T2-MgAl₂C₂, +1.6% (112̄0) biaxial strain, out-of-plane dimension fixed by DFT (PBEsol) → calculated band-gap energy 1.62 eV
MgC₂ [I4/mmm, no. 139] by DFT (PBE) → calculated band-gap energy 1.51 eV
TaCo₂Al [P4/mmm, no. 123] by SevenNet-0 (machine-learned potential) → E_form -0.41 eV/atom
Ti [Fm-3m], -0.8% biaxial strain in the (111) plane by PET-OMAD-S (machine-learned potential) → total energy per atom referenced to zero strain 1.175 meV/atom, average in-plane stress (tensile positive) -1.464 GPa
VIr₃ [Pm3̄m, no. 221] by PET-OMAD-S (machine-learned potential) → ν (Hill average) 0.230, aggregate compressional wave velocity VP 5.641 km/s, S-wave velocity of the polycrystalline material 3.341 km/s, elastic Debye temperature θD 461.1 K
GaBPSb [P3m1, no. 156], biaxial ε∥ = +4.5%, (0001) plane by DFT (PBEsol) → Voigt–Reuss–Hill shear modulus 57.68 GPa, Young's modulus (Voigt–Reuss–Hill average) 132.7 GPa, C11 140.2 GPa, C12 19.30 GPa, C13 13.03 GPa
fluorite-type SrF₂, under an applied pressure of 15 GPa by DFT (PBEsol) → lowest Γ-point phonon frequency excluding acoustic modes (imaginary reported as negative) 299.7 cm-1, lattice thermal conductivity (κxx + κyy + κzz)/3 at room temperature 30.01 W/(m K), isotropic average of the lattice thermal conductivity tensor at room temperature in the absence of isotopic disorder 30.17 W/(m K); vs measured: SrF2 (cubic, Fm-3m) at ambient pressure: thermal conductivity 8.3 W/(m K) (single crystal, 300 K)
Cs2AgBiCl6 double perovskite [Fm-3m] by DFT (PBEsol) → Voigt–Reuss–Hill shear modulus 10.08 GPa, Young's modulus (Voigt–Reuss–Hill average) 27.20 GPa, C11 48.80 GPa, C12 20.88 GPa, C44 8.08 GPa; vs measured: C11 42.8 GPa (single crystal, 293 K, Brillouin light scattering), C12 21.2 GPa (single crystal, 293 K, Brillouin light scattering), C44 8.6 GPa (give or take 1, at 293 K, by Brillouin light scattering, on a single crystal)
fluorite-type LaH2 [Fm-3m] by PET-MAD-S 1.6 (machine-learned potential) (remark: without LO-TO splitting) → ω_max(Γ) 933 cm-1
NaTl-type LiGa by DFT (PBEsol) (remark: doubtful) → e-ph coupling constant 0.297, mean free path of electrons at room temperature 23.80 nm
2H-SnS₂ [P3̄m1, no. 164], +1% (0001) biaxial strain, out-of-plane dimension fixed by PET-MAD-S 1.6+D3(BJ) (machine-learned potential) → total energy per atom referenced to zero strain 2.471 meV/atom, average in-plane stress (tensile positive) 1.692 GPa
VTaCP [P-6m2] by DFT (PBEsol) → calculated band-gap energy 0.00 eV